Computed values

TaV2WO8 (Cmm2) / r2SCAN meta-GGA (remark: not the ground state) / net spin moment: 0.42 μB/atom
Cr2CoGa (Fm-3m), at 4.5 GPa / DFT (PBE) / net spin moment: 1.45 μB/atom
MnHg2S3 (I-4m2) / DFT (PBEsol) / net spin moment: 0.00 μB/atom
CdI2-type iron(II) bromide / LDA (VWN) / net spin moment: 0.00 μB/atom [experiment: saturation moment per atom = 1.416 μB (in a saturating field, 4.2 K, magnetization above the metamagnetic transition at 3.15 T)]
CaPbCrNbO6 (F-43m) / r2SCAN meta-GGA / net spin moment: 0.30 μB/atom
KTiOSe (Pmm2), +0.75% biaxial strain in the (100) plane / DFT (PBE) / net spin moment: 0.25 μB/atom
Cs2KCrO3 (P213) / PBE+U / net spin moment: 0.43 μB/atom
D03 Fe3Ga (Fm-3m) / DFT (PBEsol) / net spin moment: 1.48 μB/atom
Fe6GaSn (P-6m2), spins ferromagnetic / DFT-LDA / net spin moment: 1.60 μB/atom
CrVO4-type PVO4, spins alternating (001) planes / HSE06 hybrid DFT / net spin moment: 0.00 μB/atom
Ce3In (Pm-3m), +1.5% biaxial strain in the (110) plane / WC / net spin moment: 0.55 μB/atom
MnFePtCo5 (Pmmm), -2% uniaxial strain along [010] / DFT (PBEsol) / net spin moment: 1.74 μB/atom
HgMn3Te4 (P-3m1), spins ferromagnetic / DFT (PBEsol) / net spin moment: 1.37 μB/atom
MgMn (Pm-3m) / AM05 (remark: not the ground state) / net spin moment: 1.70 μB/atom
MgCoAu (Amm2), at 2.5 GPa / DFT (PBE) / net spin moment: 0.48 μB/atom
AgV2F7 (C2/c) / PBE+U / net spin moment: 0.40 μB/atom
HfTiV2O8 (Cm), -1.2% biaxial strain in the (010) plane / DFT (PBEsol) / net spin moment: 0.17 μB/atom
VCo2Ge (Fm-3m), at 12 GPa / DFT (PBEsol) / net spin moment: 0.63 μB/atom
NbNi12In3 (P4/mmm) / DFT (PBE) / net spin moment: 0.07 μB/atom
Sr2FePtO6 (P4/mmm) / DFT (PBE) / net spin moment: 0.45 μB/atom
FePtNi6 (P4/mmm) / DFT (PBEsol) / net spin moment: 0.86 μB/atom
TiCo2Hg (Fm-3m), on the lattice of TiCo2Sn / r2SCAN meta-GGA (remark: doubtful) / net spin moment: 0.52 μB/atom
BaMn4O6 (P-4m2) / PBE+U / net spin moment: 0.05 μB/atom
SrNi3Ge2 (P63/mmc) / DFT (PBE) / net spin moment: 0.00 μB/atom